DFT results

- SrMgH4 [Cmc21], at 2 GPa: PET-OMat-S (machine-learned potential) volume 11.9 Å³ per atom
- GeSe [P63mc], at 2 GPa: PBE volume 27.6 Å³ per atom [experiment: GeSe (Pnma) at ambient pressure: volume 22.91 Å³/atom (diffraction)]
- InGaAlN3 [Cm, no. 8]: PET-OMAD-S (machine-learned potential) volume 12.3 Å³ per atom
- FeB-type HfSi [Pnma], -1% uniaxial strain along [100]: r2SCAN volume 16.8 Å³ per atom [experiment: unstrained HfSi (Pnma): volume 16.97 Å³/atom (diffraction)]